Calculated properties

At the PBE+D3(BJ) level, Al4TeSeS2 (P3m1, #156) shows a density of 3.235 g/cm³, an average nearest-neighbor distance of 2.440 Å, a unit cell dimension a of 3.726 Å, a c of 16.17 Å and a ⟨dNN⟩ (Al site, 4-fold coordination) of 2.474 Å.

At the PBEsol level, Rb2CaSnIBr5 (Pmmm, #47) shows a density of 3.703 g/cm³, an average nearest-neighbor distance of 3.088 Å, a unit cell dimension a of 5.676 Å, a lattice parameter b of 5.936 Å, a c of 11.40 Å and a ⟨dNN⟩ (Ca site, 6-fold coordination) of 2.876 Å.

At the PBE level, LaHfFe4Si4 (C2/m) shows a density of 7.328 g/cm³, an average nearest-neighbor distance of 2.392 Å, a unit cell dimension a of 10.21 Å, a lattice parameter b of 3.958 Å, a c of 7.931 Å and a β (conventional cell) of 112.5 °.

At the r2SCAN level, yttrium lithium titanium oxide (YLiTi2O6) (Pmn21, #31) shows a density of 4.434 g/cm³, an average nearest-neighbor distance of 1.932 Å, a unit cell dimension a of 7.460 Å, a lattice parameter b of 5.544 Å, a c of 5.208 Å and a ⟨dNN⟩ (Li site, 3-fold coordination) of 2.015 Å.

At the PBEsol level, the Co-Ni-Al compound CoNiAl2 (P4mm, #99) shows a density of 5.853 g/cm³, an average nearest-neighbor distance of 2.390 Å, a unit cell dimension a of 3.039 Å, a c of 5.272 Å and a ⟨dNN⟩ (Ni site, 14-fold coordination) of 2.677 Å.

In experiments on Mn (I-43m), the density is 7.43 g/cm³. At the PBE level, manganese (Fm-3m, #225) (remark: doubtful) shows a density of 8.440 g/cm³, an average nearest-neighbor distance of 2.482 Å, a unit cell dimension a of 3.510 Å and a ⟨dNN⟩ (Mn site, 12-fold coordination) of 2.482 Å.

At the PBEsol level, gallium aluminum nitride (Ga4Al3N7) (R3m, #160) shows a density of 4.944 g/cm³, an average nearest-neighbor distance of 1.913 Å, a unit cell dimension a of 3.144 Å, a c of 53.90 Å and a ⟨dNN⟩ (N site, 4-fold coordination) of 1.925 Å.

According to PBEsol, copper hafnium titanium arsenide (CuHfTiAs3) (Pmm2, #25) has a density of 8.581 g/cm³, an average nearest-neighbor distance of 2.609 Å, a unit cell dimension a of 3.539 Å, a lattice parameter b of 3.608 Å, a c of 7.800 Å and a first-shell ⟨d⟩ at the As site of 2.651 Å.

According to rev-vdW-DF2, AgInH2O2 (Amm2, #38) has a density of 6.078 g/cm³, an average nearest-neighbor distance of 1.431 Å, a unit cell dimension a of 3.375 Å, a lattice parameter b of 3.946 Å, a c of 10.53 Å and a first-shell ⟨d⟩ at the Ag site of 2.554 Å.

At the PBE level, the Sc-Hf-Co compound ScHfCo2 (P4/mmm, #123) (P4/mmm order with 67% unlike pairs) shows a density of 9.095 g/cm³, an average nearest-neighbor distance of 2.715 Å, a unit cell dimension a of 6.291 Å and a c of 6.299 Å.

According to PBE+D3(BJ), TiSn3Te8 (P-3m1) has a density of 6.764 g/cm³, an average nearest-neighbor distance of 2.932 Å, a unit cell dimension a of 4.030 Å, a c of 24.87 Å and a ⟨dNN⟩ (Te site, 3-fold coordination) of 2.936 Å.

In experiments on unstrained ZnAl2O4 (spinel, Fd-3m), the density is 4.58 g/cm³ (specific gravity). At the PBE level, zinc aluminate spinel (-2.4% biaxial strain in the (001) plane) shows a density of 4.558 g/cm³, an average nearest-neighbor distance of 1.913 Å, a distance from zinc to the closest atom in its first coordination shell of 1.959 Å, a longest Zn–neighbour distance in the first coordination sphere of 1.959 Å and an out-of-plane strain ε⊥ for the (001) orientation of 2.585 %.

When KFeF3 (Pm-3m) is measured, a = 4.12 Å (diffraction). According to PBEsol, perovskite potassium iron(II) fluoride has a density of 3.680 g/cm³, an average nearest-neighbor distance of 2.216 Å, a unit cell dimension a of 4.093 Å and a ⟨dNN⟩ (Fe site, 6-fold coordination) of 2.046 Å.

At the PBEsol level, ordered Ba0.75Sr0.25Te (Pm-3m, #221) (-1% uniaxial strain along [110]) shows a density of 5.195 g/cm³, an average nearest-neighbor distance of 3.427 Å, a distance from barium to the closest atom in its first coordination shell of 3.427 Å, a longest Ba–neighbour distance in the first coordination sphere of 3.436 Å and a mean transverse strain ε_trans of 0.314 %.

At the PBEsol level, Rb2AgPO4 (P21/m, #11) shows a density of 4.749 g/cm³, an average nearest-neighbor distance of 1.966 Å, a unit cell dimension a of 5.753 Å, a lattice parameter b of 5.801 Å, a c of 7.838 Å and a β (conventional cell) of 92.10 °.

Experimentally, HgTe (coloradoite, F-43m) has a density of 8.04 g/cm³ (average value). According to PBE, mercury telluride (P63/mmc, #194) has a density of 7.205 g/cm³, an average nearest-neighbor distance of 2.811 Å and a shortest interatomic distance involving Hg of 2.811 Å.

As measured, CoNb2O6 (Pbcn) has a density of 5.56 g/cm³. According to PBEsol, cobalt niobate (P42/mnm, #136) has a density of 5.624 g/cm³, an average nearest-neighbor distance of 1.987 Å, a unit cell dimension a of 4.745 Å, a c of 8.935 Å and a ⟨dNN⟩ (Nb site, 6-fold coordination) of 1.984 Å.

According to r2SCAN, GaAlN2 (P3m1) has a density of 4.752 g/cm³, an average nearest-neighbor distance of 1.906 Å, a unit cell dimension a of 3.143 Å, a c of 5.093 Å and a ⟨dNN⟩ (N site, 4-fold coordination) of 1.920 Å.

At the PBEsol level, TaCrAl10 (P312) shows a density of 4.560 g/cm³, an average nearest-neighbor distance of 2.715 Å, a unit cell dimension a of 4.891 Å, a c of 8.837 Å and a ⟨dNN⟩ (Cr site, 12-fold coordination) of 2.754 Å.

According to r²SCAN+rVV10, Ti2CTe2 (I4/mmm, #139) has a density of 5.336 g/cm³, an average nearest-neighbor distance of 2.377 Å, a unit cell dimension a of 4.137 Å, a c of 13.20 Å and a ⟨dNN⟩ (Te site, 4-fold coordination) of 2.840 Å.

According to PBE, PbCdS2 (P3m1) has a density of 5.188 g/cm³, an average nearest-neighbor distance of 2.641 Å, a unit cell dimension a of 4.259 Å, a c of 7.819 Å and a first-shell ⟨d⟩ at the S site of 2.673 Å.

In experiments on Ba2CaMoO6 (I4/m), a = 5.901, c = 8.393 Å (tetragonal tilted double perovskite (a0a0c-), 10 K, TOF neutron powder diffraction). According to PBEsol, barium calcium molybdenum oxide (Ba2CaMoO6) (I4/m, #87) has a density of 5.809 g/cm³, an average nearest-neighbor distance of 2.122 Å, a unit cell dimension a of 5.870 Å, a c of 8.409 Å and a ⟨dNN⟩ (Mo site, 6-fold coordination) of 1.922 Å.

At the PBE level, RuNi3GeSi3 (Pm) shows a density of 6.952 g/cm³, an average nearest-neighbor distance of 2.340 Å, a unit cell dimension a of 5.509 Å, a lattice parameter b of 3.102 Å, a c of 6.066 Å and a β (conventional cell) of 90.09 °.

As measured, TiSi (Pnma) has a density of 4.21 g/cm³ (X-ray). At the PBEsol level, titanium monosilicide (F-43m, #216) shows a density of 2.695 g/cm³, an average nearest-neighbor distance of 2.477 Å, a unit cell dimension a of 5.721 Å and a shortest interatomic distance involving Ti of 2.477 Å.

According to PBE, the Cd-Bi compound Cd3Bi2 (Pn-3m, #224) has a density of 7.225 g/cm³, an average nearest-neighbor distance of 3.043 Å, a unit cell dimension a of 7.028 Å and a ⟨dNN⟩ (Cd site, 4-fold coordination) of 3.043 Å.

At the PBE level, tungsten vanadium nitride (WVN2) (P-3m1, #164) shows a density of 11.51 g/cm³, an average nearest-neighbor distance of 2.110 Å, a unit cell dimension a of 2.812 Å, a c of 5.536 Å and a ⟨dNN⟩ (V site, 6-fold coordination) of 2.085 Å.

According to r2SCAN, GaBSb2 (P-4m2, #115) has a density of 5.798 g/cm³, an average nearest-neighbor distance of 2.420 Å, a unit cell dimension a of 3.996 Å, a c of 5.810 Å and a ⟨dNN⟩ (Sb site, 4-fold coordination) of 2.475 Å.

According to PBEsol, Zr5SiN8 (R-3m, #166) has a density of 5.632 g/cm³, an average nearest-neighbor distance of 2.039 Å, a unit cell dimension a of 6.385 Å, a c of 14.94 Å and a first-shell ⟨d⟩ at the Zr site of 2.153 Å.

At the PBEsol level, TlBiCl4 (Cmmm) shows a density of 4.472 g/cm³, an average nearest-neighbor distance of 2.760 Å, a unit cell dimension a of 9.823 Å, a lattice parameter b of 10.11 Å, a c of 4.154 Å and a ⟨dNN⟩ (Cl site, 3-fold coordination) of 2.924 Å.

According to PBE, Hg2SeTe (P3m1) has a density of 7.437 g/cm³, an average nearest-neighbor distance of 2.759 Å, a unit cell dimension a of 4.573 Å, a c of 7.493 Å and a shortest interatomic distance involving Hg of 2.710 Å.

At the rev-vdW-DF2 level, Hf2Si4C3Ge3 (P3m1, #156) shows a density of 6.165 g/cm³, an average nearest-neighbor distance of 2.110 Å, a unit cell dimension a of 3.352 Å, a c of 20.02 Å and a first-shell ⟨d⟩ at the Hf site of 2.083 Å.

At the LDA level, manganese sodium zinc nitride (Mn6NaZnN2) (P4/mmm, #123) shows a density of 6.998 g/cm³, an average nearest-neighbor distance of 2.022 Å, a unit cell dimension a of 3.728 Å, a c of 7.615 Å and a ⟨dNN⟩ (Na site, 12-fold coordination) of 2.747 Å.